DFT (PBEsol) predicts that cubic ScN (pressurized to 6 GPa) has a volume per atom of 10.9 A^3/atom. Experimentally, ScN (Fm-3m) at ambient pressure has a volume of 10.94 Å³/atom (diffraction).
DFT (PBEsol) gives InAlO3 (R3m) (under biaxial strain of -1.5% in the (0001) plane, other dimensions fixed) an energy relative to the unstrained structure of 7.950 meV atom⁻¹ and a mean in-plane stress (negative in compression) of -7.468 GPa.
PET-OMAD-S (machine-learned potential) predicts that Al3SbAs2 (I-4m2) has a C44 of 42.77 GPa, a ν (Hill average) of 0.273, an empirically predicted hardness HV of 4.890 GPa, a vL (polycrystal) of 5.138 km/s, a transverse elastic wave velocity in the polycrystal of 2.873 km/s and a θD^el of 326.2 K.
MACE-MPA-0 (machine-learned potential) predicts that wurtzite BeO (P63mc) has a volume per atom of 7.1 A^3/atom. In the lab, it shows a volume of 6.90 Å³/atom (diffraction).